DFT results

According to DFT (r2SCAN), YPtSb (F-43m) has a volume of 23.8 Å^3/atom. Experimentally, it has a volume of 23.05 Å³/atom (diffraction).

At the DFT (r2SCAN) level, orthorhombic CuSi6P3 (Imm2) shows a volume of 18.8 Å^3/atom.

According to DFT (r2SCAN), monoclinic In2Al2AsP3 (Pc) has a volume of 23.5 Å^3/atom.

According to DFT (r2SCAN), SrIr2B2 (Fddd) has a volume of 15.3 Å^3/atom. As measured, it has a volume of 15.19 Å³/atom (diffraction).